Computed values

Sr2OTe [P4/nmm], P_Te, 1 in 8; r2SCAN; lattice constant a 4.773 Å; lattice constant c 9.466 Å; mean distance from the doped site to its 14 nearest neighbours 3.658 Å; change in volume per atom -1.053 %
cotunnite PbCl2 [Pnma]; HSE06; lattice constant a 7.950 Å; lattice constant b 4.186 Å; lattice constant c 10.22 Å; density 5.431 g/cm³; mean distance to the nearest neighbour 2.839 Å; shortest distance between two atoms 2.825 Å; vs experiment: a = 7.605 Å (compiled crystal data, on the paper's own axes), density = 5.9 g/cm³ (cotunnite)
Cs2H2SSe [P-1]; r2SCAN; lattice constant a 7.403 Å; lattice constant b 7.413 Å; lattice constant c 7.958 Å; density 3.198 g/cm³; mean distance to the nearest neighbour 2.035 Å; mean distance from Cs to its 10 nearest neighbours 3.612 Å
Ni2Cu4Al9 [P-3m1], Ag_Ni, 1 in 6; r2SCAN; lattice constant a 4.110 Å; lattice constant c 14.77 Å; mean distance from the doped site to its 11 nearest neighbours 2.650 Å; change in volume per atom 1.611 %
CdInGaSe2Te2 [C2]; HSE06; lattice constant a 8.578 Å; lattice constant b 11.50 Å; lattice constant c 6.160 Å
ZrSnS2Se2, two-dimensional (2D) nanosheet, under -0.5% of biaxial strain in its plane; PBEsol; lattice constant a 3.655 Å; lattice constant b 6.497 Å; height between the outermost atoms 3.219 Å
Ba3YSb3 [C2/c]; r2SCAN; lattice constant a 10.70 Å; lattice constant b 13.73 Å; lattice constant c 8.651 Å
MoN2 [P-6m2], W substituting for Mo, 1 in 12; r2SCAN; lattice constant a 2.906 Å; lattice constant c 3.877 Å; mean distance from the doped site to its 6 nearest neighbours 2.077 Å; change in volume per atom 0.063 %
MgAg2SiSSe3 [Cm]; HSE06; lattice constant a 8.014 Å; lattice constant b 8.118 Å; lattice constant c 7.202 Å; density 4.563 g/cm³; mean distance to the nearest neighbour 2.342 Å; β of the conventional cell 123.4 °
Ba3Ag8Ga3 [P-1]; r2SCAN; lattice constant a 4.738 Å; lattice constant b 8.917 Å; lattice constant c 9.092 Å
CaCrMnP2 [I-4m2], Na_Ca, 1 in 5; PBEsol; lattice constant a 3.819 Å; lattice constant c 10.05 Å; mean distance from the doped site to its 16 nearest neighbours 3.070 Å; change in volume per atom -0.511 %
ordered Ge0.75Si0.25C [P-6m2]; r²SCAN+D3(BJ); lattice constant a 3.179 Å; lattice constant c 13.83 Å
MnFe6Co7 [P2/m]; PBEsol; lattice constant a 2.426 Å; lattice constant b 3.954 Å; lattice constant c 15.99 Å; β of the conventional cell 93.67 °
delafossite ScCuO2 [R-3m], Pt_Cu, 1 in 7; r2SCAN; lattice constant a 3.202 Å; lattice constant c 17.20 Å; mean distance from the doped site to its 2 nearest neighbours 2.004 Å; change in volume per atom 0.160 %
Au4Ga3Sn3 [P3m1]; r2SCAN; lattice constant a 4.368 Å; lattice constant c 13.00 Å
2H delafossite silver aluminate, Au_Ag, 1 in 8; r2SCAN; lattice constant a 2.882 Å; lattice constant c 12.26 Å; mean distance from the doped site to its 2 nearest neighbours 2.070 Å; change in volume per atom 0.156 %